The (11-20) surface of ZnRbP in P63/mmc, No. 194 (4.1 Å film) was studied in optPBE-vdW, where its ionisation energy equals 2.86 eV.
Within HSE06, VMgO2 in C2/m, No. 12 is found to have a calculated widest gap in the density of states around EF of 2.911 eV, a calculated occupied-unoccupied gap of 2.911 eV and a maximum atom-resolved spin moment of 2.562 μB.
Within GGA-PBEsol, a Ge dopant on an As site (GeAs) in Cu3AsS2Se2 in Fmm2, No. 42 (1 in 4) is found to have a substitution energy of -1.06 eV.
A neutral vacancy on the Co sublattice (VCo) in ZnCo2Zr in P4/mmm, No. 123 (32-atom cell) was studied in LDA, where its DOS within ~0.4 eV of EF equals 0.480 states/eV per atom.
Sb substituting for Te in a sheet of Li2TeI6 (1 in 7) was studied in GGA-PBEsol, where its conduction band minimum below the vacuum level equals 5.98 eV.
GaZn2Rh in P4/mmm, No. 123 was studied in r²SCAN, where its a equals 3.747 angstrom and its c lattice constant equals 3.911 angstrom.
Within r²SCAN, Sn substituting for In in NaAgIn2Te4 in I-42m (1 in 10) (remark: doubtful: the k-mesh, or the interpolation on it, may be too coarse) is found to have a mean dopant-site bond length (CN = 4) of 2.896 angstrom.
The (110) surface of Co7Rh3 in Amm2, No. 38 (7.8 Å film) was studied in GGA-PBEsol, where its magnetization M equals 1.46 μB per atom.
Within r2SCAN+rVV10, the (110) surface of SrO2 in Immm, No. 71 (9.1 Å film) is found to have an ionisation energy of 4.15 eV.
Al4NiIr3Y2 in P-4m2, No. 115 was studied in HISS, where its DOS within ~0.4 eV of EF equals 0.392 states/eV per atom.
Within GGA-PBEsol, a neutral Co vacancy (site 1 of 5) in IrCo14Pt in P4/mmm (32-atom cell, from the pure elements) is found to have a formation enthalpy of 2.02 eV.
Within r²SCAN, Ti3WZrC5 in R3m, No. 160 is found to have an a of 3.116 angstrom and a c lattice constant of 38.28 angstrom.
The (110) surface of Ca3ZrPd4 in P4/mmm (7.2 Å film) was studied in GGA-PBEsol, where its work function equals 3.39 eV.
Within GGA-PBEsol, the (101) surface of Co5ZrHf4 in P4/mmm, No. 123 (9.2 Å film) is found to have a magnetization M of 0.20 μB per atom.
A neutral vacancy on the Te sublattice (VTe) (next to 1 Mo and 2 Zr) in a sheet of Mo2ZrSe4Te2 (27-atom cell) was studied in r²SCAN (remark: doubtful), where its work function equals 4.98 eV.
Within r2SCANh, In5TlS6 in P21/m, No. 11 is found to have a calculated widest gap in the density of states around EF of 1.840 eV and a calculated occupied-unoccupied gap of 1.840 eV.
Within r2SCAN+D3(BJ), a Zn dopant on an In site (ZnIn) (next to 1 In and 3 S) in Ga2In2SSe3 in P3m1, No. 156 (1 in 8) is found to have an a of 3.845 angstrom, a c lattice constant of 16.06 angstrom, a mean dopant-site bond length (CN = 4) of 2.422 angstrom and a relative change in volume per atom of -2.484 %.
The (101) surface of Zn4Rh5Si in P4/mmm, No. 123 (8.7 Å film) was studied in HSE06, where its calculated band gap equals 0.00 eV.
The (010) surface of ZrSnS3 in Pnma, No. 62 (5.5 Å film) was studied in r²SCAN, where its conduction band minimum below the vacuum level equals 4.23 eV.
Within r²SCAN, a F dopant on a B site (FB) in AlB2-type HfB2 in P6/mmm, No. 191 (1 in 16) is found to have a DOS within ~0.4 eV of EF of 0.171 states/eV per atom.
An Al dopant on a Pt site (AlPt) in PtSnSe4 in P-3m1, No. 164 (25% Al) was studied in LDA, where its calculated occupied-unoccupied gap equals 0.000 eV.
Within r²SCAN, K2PbSnAs2 in P3m1 is found to have a harmonic average of the effective mass of holes over crystal directions of 0.380 mₑ.
Within PBEsol+DMFT, Fe2Al in I41/amd is found to have a maximum long-time d-shell magnetic moment in the paramagnetic phase of 1.636 μB and a maximum short-time (τ = 0) d-shell moment of 2.239 μB.
Within r²SCAN, ZnCu8Mg3 in Cm, No. 8 is found to have an a of 8.483 angstrom, a b-axis lattice constant of 4.894 angstrom and a c lattice constant of 8.423 angstrom.
YK2O6I in Fm-3m, No. 225 was studied in r²SCAN, where its formation energy from the elements equals -1.91 eV/atom.
Within HSE12, a two-dimensional crystal of GaAgP2Se6 in P-31c, No. 163 (1 layer) is found to have an ionisation energy of 6.27 eV.
When bulk CdS (P63mc) is measured, the band gap is 2.5 eV. The (010) surface of CdS in Pmmn, No. 59 (19.1 Å film) was studied in TASK, where its calculated lowest direct bandgap equals 2.848 eV.
GaAlTeSe4 in I-4, No. 82 was studied in GGA-PBEsol, where its V/N equals 25.1 A^3/atom.
Within GGA-PBEsol, NbZr2CN2 in P-3m1, No. 164 is found to have a V/N of 11.6 A^3/atom.
Within r²SCAN, neutral H in an interstitial position (H_i) in Zn8Ca3Sr in P3m1, No. 156 (36-atom cell) is found to have a maximum displacement of a host atom from its unrelaxed position of 0.184 angstrom.
The (11-20) surface of Cd4ZnSeTe4 in R3m (6.7 Å film) was studied in GGA-PBEsol, where its ionisation energy equals 5.32 eV.
Within HSE06, a neutral Pd-on-Ru antisite in RuPt4Pd in P4/mmm (54-atom cell, from the pure elements) (remark: doubtful: it includes the strain energy of another functional's geometry) is found to have a formation enthalpy of 0.10 eV.